First-principles data

[r²SCAN] Tl2CdZnF6 [P4/mmm]: volume = 15.6 A^3/atom
[HSE] Na2TiWN4 [I-4]: volume = 14.8 A^3/atom
[r²SCAN] CaMgSi2N4 [I-4]: volume = 11.3 A^3/atom
[vdW-DF-cx] FeGaPb [F-43m] (remark: not the ground state): volume = 19.8 A^3/atom
[PBEsol+D3(BJ)] Na5PS [P4/mmm]: volume = 20.4 A^3/atom
[r2SCAN+D4] Ga2Al4P3Sb3 [P-4m2]: volume = 24.3 A^3/atom
[optB88-vdW] Pb5Sn3 [R3m]: volume = 40.8 A^3/atom
[r²SCAN] PtAu2Zn [I-4m2]: volume = 16.0 A^3/atom
[SG4] MgZnTe2 [I-42d]: volume = 30.5 A^3/atom
[HSE] Cd2Zn2S3Te [R3m]: volume = 24.8 A^3/atom
[r²SCAN] Ba4PtP [P2/m]: volume = 48.8 A^3/atom
[HSE12] MgAlIn2 [F222]: volume = 22.2 A^3/atom
[LDA] Y3NiAl5 [P-62m]: volume = 19.1 A^3/atom
[r²SCAN] Ra2SrCaBr8 [C2/m]: volume = 36.5 A^3/atom
[HISS] Mg5PdSn [P4/mmm]: volume = 21.2 A^3/atom
[r²SCAN] RhNi2AgAl4 [P4/mmm]: volume = 13.2 A^3/atom
[r²SCAN] K2NaAgO2 [P-4m2]: volume = 16.8 A^3/atom
[r2SCAN+SOC] CaIn2PbBr6 [R3]: volume = 36.9 A^3/atom
[optB88-vdW] CsCl-type RhY: volume = 20.1 A^3/atom; vs expt.: volume 19.77 Å³/atom (diffraction)
[HSE] In2AlSb3 [Cm]: volume = 25.9 A^3/atom
[r²SCAN] Na3CdH5 [I4/mcm]: volume = 13.6 A^3/atom
[GGA-PBEsol] TiTaWGa [F-43m]: volume = 15.9 A^3/atom
[GFN1-xTB (tight binding)] In5NAs4 [Imm2]: volume = 24.9 A^3/atom
[HISS] La2Ti2GeO9 [C2/m]: volume = 12.6 A^3/atom
[HSE] Sr2PtH4 [I4/mmm], -1% biaxial strain in the (001) plane: volume = 14.6 A^3/atom
[GGA-PBEsol] BeZnCdTe3 [Cc]: volume = 27.5 A^3/atom
[GGA-PBEsol] Cu2GeTe3 [Imm2], -1.5% uniaxial strain along [001]: volume = 26.1 A^3/atom
[SCAN+rVV10] Al3NP2 [P3m1]: volume = 16.7 A^3/atom
[r²SCAN] zinc-blende CdSe [F-43m], -1% uniaxial strain along [110]: volume = 28.8 A^3/atom; vs expt.: unstrained CdSe (P63mc): volume 28.05 Å³/atom (diffraction)
[WC] MgO [Fm-3m]: volume = 9.4 A^3/atom; vs expt.: volume 9.34 Å³/atom (diffraction)
[r²SCAN] CuAuCdGeS3Te [P1], at 1 GPa: volume = 22.7 A^3/atom
[r2SCAN+rVV10] C2F6O3 [P-1], at 1.5 GPa: volume = 10.6 A^3/atom; vs expt.: C2F6O3 (P-1) at ambient pressure: volume 12.73 Å³/atom (diffraction)